DFT results

With DFT (LDA), we obtain for ZrCoNiZn (F-43m) a density of states within about 0.2 eV of the Fermi level of 0.808 states/eV per atom and a mean Fermi velocity of 3.235 10⁵ m/s. Calculations on Ni2AgCuIn2 (P3m1) with hybrid DFT (HSE06) yield a density of states within about 0.2 eV of the Fermi level of 0.337 states/eV per atom. With r2SCAN+SOC, we obtain for Hf₄TeS (#38) a density of states within about 0.4 eV of the Fermi level of 0.396 states/eV per atom. With rMS-RPBEl, we obtain for Ti₂Rh (#139) an energy of formation of -0.66 eV/atom. Calculations on SnSiC (#164) (under uniaxial strain of +3% in the [1-100] direction) with DFT (PBEsol) (remark: without LO-TO splitting) yield a top optical phonon of 830 cm-1. With SevenNet-0 (machine-learned potential), we obtain for PtAlO2 (R-3m) a volume of 10.8 Å³/atom. Experimentally, B6C (Cmcm) has a volume of 8.21 Å³/atom (diffraction). With HISS, we obtain for B₆C (#166) a volume of 7.6 Å³/atom. With DFT (r2SCAN), we obtain for Y₃SeS₂ (#164) a lattice constant a of 3.963 Å, a lattice constant c of 9.712 Å, a density of 5.152 g/cm³ and a mean distance to the nearest neighbour of 2.774 Å.